Computed values

We ran r2SCAN+rVV10 on hexagonal RbMgCl3 (#194) and found that its volume is 25.2 Å³/atom.

When orthorhombic MgHg2Se2S (#36) is calculated with r2SCAN meta-GGA, the volume is 27.1 Å³/atom.

We ran r2SCANh on chalcopyrite CdSnAs2 and found that its volume is 28.1 Å³/atom.

In experiments on Na5Hf2F13 (C2/m), the volume is 13.40 Å³/atom (293 K, diffraction). We ran r2SCAN meta-GGA on Na5Hf2F13 (C2/m) and found that its volume is 13.0 Å³/atom.

When tetragonal Mo54N (#115) (spin polarization neglected) is calculated with r2SCAN meta-GGA, the volume is 15.5 Å³/atom.

When triclinic Y16C7PS8 (#2) is calculated with HSE06 hybrid DFT, the volume is 19.3 Å³/atom.

We ran r2SCAN meta-GGA on Ag3AuCd (Cm) and found that its volume is 17.8 Å³/atom.

We ran r2SCAN+D4 on rhombohedral Zr2PSe2 (#166) and found that its volume is 22.6 Å³/atom.

We ran r2SCAN+rVV10 on rhombohedral RbCrF6 (#148) and found that its volume is 14.2 Å³/atom.

When orthorhombic Ba4Cu (#64) is calculated with vdW-DF3-opt2, the volume is 50.5 Å³/atom.

When trigonal Ca4LaBi3O (#162) is calculated with r2SCAN meta-GGA, the volume is 27.9 Å³/atom.

We ran r2SCAN meta-GGA on ZnPt3O6 (Cmmm) and found that its volume is 11.2 Å³/atom.

Experimentally, InVO4 (Cmcm) has a volume of 13.53 Å³/atom (diffraction). We ran r2SCAN+rVV10 on orthorhombic InVO4 and found that its volume is 13.3 Å³/atom.

We ran r2SCAN+rVV10 on Ag2InBS4 (I-4) and found that its volume is 19.9 Å³/atom.

When cubic ordered Hf0.125Ti0.875N (#225) is calculated with r2SCAN meta-GGA, the volume is 9.8 Å³/atom.

We ran r2SCAN+rVV10 on monoclinic AgSbSe (#12) and found that its volume is 25.1 Å³/atom.

When monoclinic Cd16Zn8TeSe16S7 (#6) is calculated with HSEsol, the volume is 25.1 Å³/atom.

When rhombohedral Mg16B144PN15 (#160) is calculated with r2SCAN meta-GGA, the volume is 8.0 Å³/atom.

When RhV2S4 (C2/m) is calculated with r2SCAN+rVV10, the volume is 15.8 Å³/atom.

We ran r2SCAN meta-GGA on orthorhombic PrCu3Ga2 (#65) and found that its volume is 16.3 Å³/atom.

When tetragonal Ti3Re2Cd (#123) is calculated with r2SCAN meta-GGA, the volume is 16.3 Å³/atom.

When Cu3GeSe4 (Pmn21) is calculated with r2SCAN meta-GGA, the volume is 21.1 Å³/atom.

When orthorhombic YZr (#57) is calculated with r2SCAN meta-GGA, the volume is 28.5 Å³/atom.

We ran HSE06+D3 on beta-InSe (P63/mmc) and found that its volume is 28.3 Å³/atom.

We ran r2SCAN+rVV10 on Sc3Ge6N11 (P4bm) and found that its volume is 12.6 Å³/atom.

We ran r2SCAN meta-GGA on NaScP2S6 (P-31c) and found that its volume is 23.2 Å³/atom.

When tetragonal Zr3Cu4Ge6 (#139) is calculated with r2SCAN meta-GGA, the volume is 16.0 Å³/atom.

In the lab, FeWO4 (P2/c) shows a volume of 11.66 Å³/atom (diffraction). We ran HSE06 hybrid DFT on wolframite-type FeWO4 and found that its volume is 11.2 Å³/atom.

When triclinic ordered Sr1.5Ca1.5Ru2O7 (#1) is calculated with r2SCAN meta-GGA, the volume is 12.6 Å³/atom.

We ran r2SCANh on RhGa15Ge4Sb8Te4 (Cm) and found that its volume is 27.2 Å³/atom.

We ran r2SCANh on monoclinic Cu2CdSnSeS3 (#8) and found that its volume is 21.9 Å³/atom.

We ran r2SCAN meta-GGA on orthorhombic ordered ZrI1.5Br0.5 (#31) and found that its volume is 32.6 Å³/atom.